Simulation summary

formula; space group; system; theory; volume [A^3/atom]; measured
Ag2 Cu1 Sn1; I4/mmm; -; PBEsol; 17; -
Ag1 Cu1; P6_3/mmc; -; optB88-vdW; 17; -
Bi1 Ga2 O8 Sb1; Immm; -; HSE06; 11; -
Be1 Br3 Cs1; Cmc2_1; -; r2SCAN; 34; -
LiTlCl2; Cmcm; -; PBEsol; 25; -
PtRhCu10; C2/m; -; N12; 12; -
Ca1 O6 Si1 Te1; P312; -; PET-MAD-S 1.6 (machine-learned potential); 12; -
Bi2 Ga3 In1 P2; Amm2; -; HSE06; 27; -
Hf1 Pt2 Sr1; P4/mmm; -; r2SCAN; 21; -
Ag2 Hg1 Si1 Te4; Pmn2_1; -; LDA; 30; -
Al3 As3 In1 P1; Pm; -; r2SCAN; 24; -
Bi2STeCl2; P3m1; -; PET-MAD-S 1.6+D3(BJ) (machine-learned potential); 30; -
B1 ZnO; -; +0.5% strain applied along the [001] axis; TPSS; 10; unstrained ZnO (P63mc): volume = 11.80 Å³/atom (diffraction)
Sn3Ge2C; I-4m2; +2% uniaxial strain along [001]; PBEsol; 24; -
Hf1 In1 Ti2; Pmmm; -; rev-vdW-DF2; 19; -
Br1 N3 Na2; P4/mbm; -; revTPSS; 17; -
Co1 Ru1 Ta1; P6_3/mmc; +1.5% strain applied along the [0001] axis; HSE06; 14; -
ScNi; Pm-3m; -; vdW-DF2; 17; volume = 15.94 Å³/atom (diffraction)
Ba2 Ga3 Si1; P-6m2; -; PET-OMAD-S (machine-learned potential); 27; -
Cs1 N3; P4/mmm; -; r2SCAN; 23; -
Cs1 Na1 O2 Zn1; C2/c; -; r2SCAN; 17; -
CuAu-ordered CuGaS2; P-4m2; -; PET-OMAD-S (machine-learned potential); 18; CuGaS2 (I-42d): volume = 18.72 Å³/atom (diffraction)
Be1 Ge1 Sb2; I-42d; -; LDA; 24; -
Ag7 Sn1; Fm-3m; -; r2SCAN; 18; -
Al1 Ga1 Sc6 Si4; C2/m; (001) in-plane biaxial strain of +1.6%; r2SCAN; 19; -
Au1 Br1 Cs3 I1; Imm2; -; PBEsol; 49; -
L10 PdZn; P4/mmm; -; PBEsol; 14; volume = 14.06 Å³/atom (diffraction)
zircon (ZrSiO4); -; -; PBEsol; 11; volume = 10.86 Å³/atom (diffraction)
Al1 B2 Ga1 N4; Pm; (010) in-plane biaxial strain of +1.5%; HSE06; 8; -
Cd1 Se1 Te3 Zn3; R3m; at 2 GPa; BEEF-vdW; 29; -
ordered Al0.75Ga0.25Sb; P-43m; -; r2SCAN; 29; -
AgInSnS4; I-4; -; PBEsol; 24; -